Formula; Space group; System; Functional; Result; lab value
FePt3; C2/m; -; PBEsol; "density 18.58 g/cm³; mean distance to the nearest neighbour 2.682 Å; lattice constant a 9.071 Å; lattice constant b 2.720 Å; lattice constant c 4.727 Å; β of the conventional cell 100.7 °"; FePt3 (isoferroplatinum, Pm-3m): density = 18.42 g/cm³ (calculated from X-ray cell)
NbTaAgLiO6; R3; using the NaLiTaNbO6 cell parameters; HSE06@PBE; calculated band gap 4.07 eV; -
chalcopyrite AgGaS2; I-42d; +2% biaxial strain in the (001) plane; PBE; volume 22.6 Å³ per atom; unstrained AgGaS2 (I-42d): volume = 21.15 Å³/atom (diffraction)
GaIn2N3; Imm2; -; MACE-MPA-0 (machine-learned potential); formation energy -0.12 eV per atom; -
pyrochlore Ta2Pb2O7; -; pressure: 12 GPa; AM05; volume 13.0 Å³ per atom; -
TaAlBa2O6; P4/mmm; biaxially strained by +1% in the (100) plane; PET-OMat-S (machine-learned potential); "energy relative to the unstrained cell 2.249 meV/atom; mean in-plane stress, positive in tension 2.654 GPa"; -
WTe2; Pa-3; -; PBEsol; density of states within about 0.4 eV of the Fermi level 1.254 states/eV per atom; -
NbGaC2; P63mc; -; PBEsol; volume 13.3 Å³ per atom; -